Computed values

When unstrained ZnS (F-43m) is measured, the highest zone-centre phonon is 278 cm⁻¹ (at 16 K, by Raman scattering). According to Stillinger-Weber (force field), zinc blende ZnS (F-43m) (under biaxial strain of +1.6% in the (110) plane) (remark: without LO-TO splitting) has a highest zone-center phonon of 469 cm⁻¹. According to optB88-vdW, Sn2SiGe2 (Imm2) has a formation energy of 0.11 eV per atom. At the PBEsol+DMFT level, VHf2S2Se4 (C2) (constrained to the SnHf2S2Se4 lattice) shows a calculated band gap of 0.00 eV. According to HSE06, Mg3HgTe4 (P-43m) (under uniaxial strain of +3% in the [001] direction) has a lowest optical phonon at the zone centre (negative if imaginary) of 36.03 cm⁻¹.